As measured, Ge (Fd-3m) has a volume of 22.64 Å³/atom (298 K, diffraction). We ran PET-MAD-S 1.6 (machine-learned potential) on β-tin Ge (I41/amd) and found that its volume per atom is 18.7 Å³ per atom. We ran DFT (PBEsol) on SnSiO4 (P21/c) (+1.2% biaxial strain in the (001) plane) and found that its volume per atom is 10.0 Å³ per atom. We ran WC on Cd2HgTe3 (I-4m2) and found that its volume per atom is 33.9 Å³ per atom. Experiment gives TaC (Fm-3m) a volume of 11.04 Å³/atom (diffraction). We ran rSCAN on rock-salt TaC (Fm-3m) and found that its volume per atom is 11.1 Å³ per atom. When ZrGeO4 (I41/a) is measured, the volume is 10.41 Å³/atom (diffraction). When ZrGeO4 (P-4m2) is calculated with SevenNet-0 (machine-learned potential), the volume per atom is 11.1 Å³ per atom. We ran PET-OMat-S+D3(BJ) (machine-learned potential) on Y2InVO7 (Cm) and found that its volume per atom is 15.7 Å³ per atom. We ran PET-OMAD-S (machine-learned potential) on GaSbP6 (R3m) ((0001) biaxial strain, ε = -1%) and found that its volume per atom is 18.7 Å³ per atom. In experiments on unstrained AuCu (P4/mmm), the volume is 14.39 Å³/atom (diffraction). We ran DFT (r2SCAN) on L10 AuCu ((001) biaxial strain, ε = +1%) and found that its volume per atom is 14.6 Å³ per atom.